Calculated properties

formula & symmetry & system & theory & remark & result & expt. \\
\hline
Sn2Ge2STe3 & Pm & neutral Ge-on-Sn antisite (2-fold site), 32-atom cell & HSE06 & - & calculated maximum gap around the Fermi energy 0.837 eV; calculated gap between the highest occupied and lowest unoccupied levels 0.837 eV & - \\
RbVN2 & Fd-3m & P substituting for N, 1 in 16 & r2SCAN0 & - & calculated maximum gap around the Fermi energy 1.672 eV; calculated gap between the highest occupied and lowest unoccupied levels 1.672 eV & - \\
La₆MoO₁₂ & R3̄, no. 148 & O-site P (PO) (next to 4 La), 1-in-24 replacement & HSE06 & - & calculated maximum gap around the Fermi energy 1.661 eV; calculated gap between the highest occupied and lowest unoccupied levels 1.661 eV; total spin magnetic moment of the cell 1 Bohr magnetons & - \\
ordered In₀.₂Ga₀.₈P₀.₈Sb₀.₂ & Imm2, no. 44 & - & r2SCAN & - & calculated maximum gap around the Fermi energy 0.489 eV; calculated gap between the highest occupied and lowest unoccupied levels 0.489 eV & - \\
teepleite (Na₂H₄BO₄Cl) & - & Cl-site I (ICl), 1-in-4 replacement & HSE06 & - & calculated maximum gap around the Fermi energy 6.262 eV; calculated gap between the highest occupied and lowest unoccupied levels 6.262 eV & - \\
ordered Rb₀.₅K₀.₅SrI₃ & R3, no. 146 & neutral Sr vacancy (VSr) (site 2 of 2), 30-site supercell & r2SCAN & - & calculated maximum gap around the Fermi energy 3.764 eV; calculated gap between the highest occupied and lowest unoccupied levels 0.326 eV & - \\
calcium sulphate (CaSO₄) & I4₁/a, no. 88 & - & HSE06 & - & calculated maximum gap around the Fermi energy 8.250 eV; calculated gap between the highest occupied and lowest unoccupied levels 8.250 eV & - \\
Ga₇P₄AsSb₂ & Cm, no. 8 & neutral As-on-Sb antisite defect (AsSb) (site 2 of 2), 28-site supercell & WC & - & calculated maximum gap around the Fermi energy 0.336 eV; calculated gap between the highest occupied and lowest unoccupied levels 0.336 eV & - \\
lanthanum aluminum oxide (LaAlO₃) & I4/mcm, no. 140 & La-site Ba (BaLa), 25% Ba doping & vdW-DF & - & calculated maximum gap around the Fermi energy 4.057 eV; calculated gap between the highest occupied and lowest unoccupied levels 0.000 eV & undoped LaAlO3 (R-3c): band gap 5.6 eV (single crystal, optical measurement) \\
SiTeI & C2/m, no. 12 & Te-site Se (SeTe), 8.33% Se doping & optB86b-vdW & doubtful: the k-mesh, or the interpolation on it, may be too coarse & calculated maximum gap around the Fermi energy 1.068 eV; calculated gap between the highest occupied and lowest unoccupied levels 1.068 eV & - \\
InGa₃Al₂N₆ & P31m, no. 157 & N-site P (PN) (next to 1 Al and 3 Ga), 1-in-18 replacement & HSE06 & - & calculated maximum gap around the Fermi energy 2.756 eV; calculated gap between the highest occupied and lowest unoccupied levels 2.756 eV & - \\
WMo₂Se₆ & - & neutral Se-on-Mo antisite defect (SeMo) (site 1 of 2) in a sheet, 27-site supercell & HSE06 & - & calculated maximum gap around the Fermi energy 0.710 eV; calculated gap between the highest occupied and lowest unoccupied levels 0.348 eV & - \\